Calculated properties

formula  space group  system  functional  remark  result  observed
Zr2V3Ir  R-3m, rhombohedral  -  HSE06  -  volume per atom 16.3 Å^3/atom  -
FeCo5Zn2  I4/mmm, tetragonal  -  PBEsol  -  net spin moment 1.16 μB per atom  -
YCu2Zn3  P6/mmm, hexagonal  Au at the Cu position (Au(Cu)), 1 out of 12  HSE12s  -  DOS within ~0.4 eV of E_F 0.403 states/eV per atom  -
Sc2NO  C2/c  (001) surface, 11.1 Å film  r2SCAN  -  DOS within ~0.2 eV of E_F 0.315 states/eV per atom  -
SnSi5Ge6  P2, monoclinic  -  PBE0  -  calculated maximum bandgap in the neighbourhood of the Fermi energy 1.538 eV; calculated energy gap between occupied and unoccupied states 1.538 eV  -
TaNb14Mo  P4/mmm, tetragonal  neutral Mo-on-Nb antisite (Mo(Nb)) (site 4 of 5), 32 atoms per supercell  r2SCAN  -  DOS within ~0.4 eV of E_F 1.256 states/eV per atom  -
Pt3Ag2  -  (0001)-oriented slab, thickness of about 12 Å, with substitution of the outermost Pt by Ru  HSE12s  -  DOS within ~0.2 eV of E_F 0.643 states/eV per atom; spin polarization P close to the Fermi level -46.30 %; maximum local spin moment 2.406 μ_B  -
Ca5MnP4  Cm  neutral Ca vacancy (site 5 of 5), 30-atom cell, from the pure elements  PET-OMat-S (machine-learned potential)  not the ground state  E_form 2.69 eV  -
CoNi2  C2/c  (110) surface, 10.6 Å film  HSE06  doubtful  work function 4.37 eV  -
Ca4ZnAl  P4/mmm  (110) surface, 7.8 Å film  r2SCAN  doubtful  DOS within ~0.2 eV of E_F 0.747 states/eV per atom  -
Zr2AlSi2  -  (100)-oriented slab, ≈8-Å-thick layer with the outermost Al substituted by Sn, indices in the ordered crystal's lattice basis  HSE06  -  calculated electronic band gap 0.00 eV  -
Au3In  Pm-3m, cubic  neutral C at an interstitial site (C(i)), Au-rich environment, 32 atoms per supercell  PBEsol  doubtful  E_form 3.82 eV  -
TaPtSe3Te  Cm, monoclinic  free-standing 2D crystal, number of layers: 1  rVV10  -  cleavage energy E_cl 0.46 J/m^2  -
cinnabar-type mercury(II) telluride  -  Sn at the Hg position (Sn(Hg)), 1 out of 12  HISS  -  calculated maximum bandgap in the neighbourhood of the Fermi energy 1.218 eV; calculated energy gap between occupied and unoccupied states 1.218 eV  undoped HgTe (F-43m): band gap = 0 eV (a semimetal, at an unstated temperature)
Au3Ag12Cu  P4/mmm, tetragonal  Pd at the Ag position (Pd(Ag)) (site 1 of 5), 1 out of 24  HSE06  -  DOS within ~0.4 eV of E_F 0.267 states/eV per atom  -
L12 VIr3  -  As at the Ir position (As(Ir)), dopant: As, 16.7%  PBEsol+DMFT  -  long-time d-shell moment in the paramagnet (maximum over sites) 0.615 μ_B; maximum instantaneous local moment of a d shell 1.900 μ_B  -